DFT results

With DFT (r2SCAN), we obtain for Rb₂CuPo₂ (Ibam) ((001)-plane biaxial strain: +1%) an average volume per atom of 41 Å³ per atom.

With PET-MAD-S 1.6 (machine-learned potential), we obtain for TiNbMo₁₄ (Cmmm) (uniaxial strain ε = -1.5% along [001]) a strain-induced change in total energy of 2.517 meV atom⁻¹ and a uniaxial stress (tension positive) of -3.334 GPa.

With DFT (r2SCAN), we obtain for MnCo4Te6 (R-3) (-1% biaxial strain in the (0001) plane) (remark: not the ground state; doubtful) a strain-induced change in total energy of 0.755 meV atom⁻¹ and a mean in-plane stress σ∥ (positive = tensile) of -0.795 GPa.

Calculations on NaCaSbCl₆ (P312) with B3PW91 yield a theoretical band gap Eg of 4.7 eV.

Calculations on MgBe₃Se₄ (P4̄3m) with DFT (PBEsol) yield an effective mass of electrons of 0.41 mₑ.

Calculations on YCo₂Sb₂ (I4/mmm) with PET-OMat-S (machine-learned potential) yield a VRH shear modulus G of 34.00 GPa, a polycrystalline Young's modulus (Hill) of 91.45 GPa, a c11 of 144.8 GPa, a c12 of 79.13 GPa, a c13 of 66.92 GPa and a c33 of 169.4 GPa.

Calculations on Sn₃Zr₂SSe₉ (P3m1) (uniaxial strain ε = -1.5% along [112̄0]) with HSE06+D3 yield a theoretical band gap Eg of 0.8 eV.

With DFT (LDA), we obtain for Y₄Pt₄Ga (C2/m) a density of states within about 0.2 eV of the Fermi energy of 0.639 states/eV per atom.

Calculations on La₂Rh₄FeBi₃ (P4̄m2) with DFT (r2SCAN) (remark: not the ground state) yield a unit cell dimension a of 4.491 Å, a c of 10.97 Å, a volumetric mass density of 10.30 g cm⁻³ and an average nearest-neighbor distance ⟨dNN⟩ of 2.799 Å.

With DFT (PBEsol), we obtain for Li7Ag2 (P-31m) a theoretical band gap Eg of 0.0 eV.

With DFT (r2SCAN), we obtain for HfTa₂Rh₃Zn₆ (Cmm2) a unit cell dimension a of 4.260 Å, a unit-cell parameter b of 12.84 Å, a c of 6.605 Å, a volumetric mass density of 11.41 g cm⁻³ and an average nearest-neighbor distance ⟨dNN⟩ of 2.618 Å.

With MS-PBEl, we obtain for CrTiSiC₃ (P3m1) a magnetization M of 0.3 Bohr magnetons per atom.

Calculations on GeSSe (P2) with r2SCAN+D3(BJ) yield a VRH shear modulus G of 14.47 GPa, a polycrystalline Young's modulus (Hill) of 37.45 GPa and a Poisson's ratio (Hill) of 0.294.

With GAM, we obtain for zincblende ZnPo a formation enthalpy of -0.2 eV per atom.

With PET-OMat-S (machine-learned potential), we obtain for VGe₂ (I4/mmm) a B0 of 130 GPa.

With rMS-RPBEl, we obtain for Co₄CuNiAl₂ (Cmmm) (remark: doubtful: it includes the strain energy of another functional's geometry) a formation enthalpy of -0.2 eV per atom.

With DFT (PBEsol), we obtain for YMn₂Co₂ (I4/mmm) (remark: doubtful) an average volume per atom of 15 Å³ per atom.

With DFT (r2SCAN), we obtain for Ta₃C₄ (Immm) (remark: doubtful: the cell's symmetry or starting geometry may have kept it from a lower structure) a formation enthalpy of 0.3 eV per atom.

Calculations on In₃AlO (Pm3̄m) (in the Sc₃AlO lattice) with hybrid DFT (HSE06) yield a theoretical band gap Eg of 0.0 eV.

With DFT (r2SCAN), we obtain for Sr₂WO₄ (I4/mmm) ((100)-plane biaxial strain: +1%) a unit cell dimension a of 3.918 Å, a c of 13.07 Å, a volumetric mass density of 7.002 g cm⁻³, an average nearest-neighbor distance ⟨dNN⟩ of 2.149 Å, a d_min(W–first shell) of 1.959 Å and a longest W–X distance (X = first-shell neighbor) of 2.124 Å.

Calculations on MnCo₂Pd₉ (P4/mmm) with DFT (PBEsol) yield a S-wave velocity of the polycrystalline material of 2.593 km s⁻¹ and a θD^el of 359.8 K.

With DFT (r2SCAN), we obtain for Ba₂BiPO₆ (Fm3̄m) (remark: doubtful) a hole effective mass (harmonic mean over directions) of 1.143 mₑ.

Calculations on K₄Li₂AlGaP₄ (I222) ((001)-plane biaxial strain: -0.75%) with DFT (r2SCAN) yield a strain-induced change in total energy of 0.612 meV atom⁻¹ and a mean in-plane stress σ∥ (positive = tensile) of -0.508 GPa.

With GW (G₀W₀@HSE06), we obtain for La₄Ti₃O₁₂ (R3̄) a theoretical band gap Eg of 5.0 eV. Experimentally, it has an optical gap of 3.9 eV (at an unstated temperature, from a diffuse-reflectance Tauc plot, on a powder).